Computed values

Mg2O3Zn [P-3m1, No. 164]; DFT (PBE); lowest q = 0 optical phonon frequency ν_opt (minus sign if imaginary): 130.5 cm⁻¹; ε_∞ (isotropic average): 3.741; mean long-wavelength refractive index: 1.934; n_e − n_o: -0.018
GaAlBP3 [P3m1]; DFT (PBE) (remark: doubtful); electron band mass: 0.24 mₑ
O6SeSn3 [P-1, No. 2]; DFT-LDA (remark: doubtful); orientationally averaged effective hole mass (harmonic average): 2.378 mₑ
Fe3NiB2 [Cmcm]; r2SCAN meta-GGA; volume: 9.0 Å^3/atom
Li2MgSb [P4/mmm], on the lattice of Li2MgBi; PET-OMAD-S (machine-learned potential); G_VRH: 27.20 GPa; Young's modulus E in the Hill approximation: 62.21 GPa; C11: 81.94 GPa; C12: 7.03 GPa; C13: 5.45 GPa; C33: 64.00 GPa
diamond (C); GFN1-xTB (tight binding) (remark: without LO-TO splitting); maximum zone-center phonon frequency (no LO-TO splitting): 1320 cm⁻¹ [lab value: highest zone-centre phonon 1332 cm⁻¹ (diamond, single crystal, T2g, Raman)]
FeZn13 [C2/m, No. 12], +1.5% biaxial strain in the (001) plane, other dimensions held; r2SCAN meta-GGA; theoretical band-gap energy: 0.00 eV
GeNbPd [P4/nmm, No. 129]; DFT (PBEsol); E_f: -0.32 eV per atom
W4SSe7 [P3m1]; rev-vdW-DF2; orientationally averaged effective hole mass (harmonic average): 1.079 mₑ
Ca2MnO4 [I41/acd]; PBE+U; E_f: -2.77 eV per atom
CrHfN3Ti [P3m1, No. 156]; DFT (PBEsol); magnetization M: 0.00 Bohr magnetons per atom
TiB [Pnma], +6.75% shear strain between [001] and [010]; DFT (PBE); density of electronic states g(E) within roughly 0.2 eV on either side of the Fermi level: 0.518 states/eV per atom
ordered GaTe0.5Se0.5 [P3m1, No. 156], -0.8% biaxial strain in the (0001) plane; GW (G₀W₀@PBE); theoretical band-gap energy: 1.14 eV [lab value: GaTe0.5Se0.5 (alloy, monoclinic, C2/m): band gap 1.8 eV (nanostructure, photoluminescence)]
CuF2, 2D sheet, +2.4% biaxial strain in its plane; rSCAN; magnetization M: 0.33 Bohr magnetons per atom
Al2NP [R3m]; PBE0; theoretical lowest direct bandgap: 0.875 eV
Au2Cu2O5 [P-3m1, No. 164]; PBE+D3(BJ); crystal density: 9.901 g/cc; nearest-neighbor distance averaged over all atoms: 2.148 angstrom; cell parameter a: 3.264 angstrom; unit cell dimension c: 10.93 angstrom; average nearest-neighbor distance at the 6-coordinate Cu site: 2.189 angstrom
In4ClI3 [P3m1]; MACE-MPA-0+D3(BJ) (machine-learned potential); K_0: 6 GPa
ordered Sc0.75In0.25N [R-3m, No. 166], at 5 GPa; PET-OMAD-S (machine-learned potential); volume: 11.2 Å^3/atom
ordered MgS0.25Se0.25Te0.5 [P-42m, No. 111]; HSE06@PBE; theoretical lowest direct bandgap: 2.638 eV
ordered Hf0.75Ti0.25N [Pm-3m, No. 221]; DFT (PBEsol); K_0: 292 GPa
AlLi3SrTe4 [P-43m, No. 215], +2% biaxial strain in the (001) plane, other dimensions held; DFT (PBE); electron band mass: 0.31 mₑ
Zr2CN [P-3m1]; DFT (PBEsol) (remark: doubtful: it includes the strain energy of another functional's geometry); E_f: -1.46 eV per atom
CrCuGaMn [P4mm, No. 99], at 12 GPa; r2SCAN meta-GGA; density of electronic states g(E) within roughly 0.4 eV on either side of the Fermi level: 0.379 states/eV per atom; largest single-site spin moment (m_max): 3.463 μB
2H-AlP; RPBE; volume: 21.3 Å^3/atom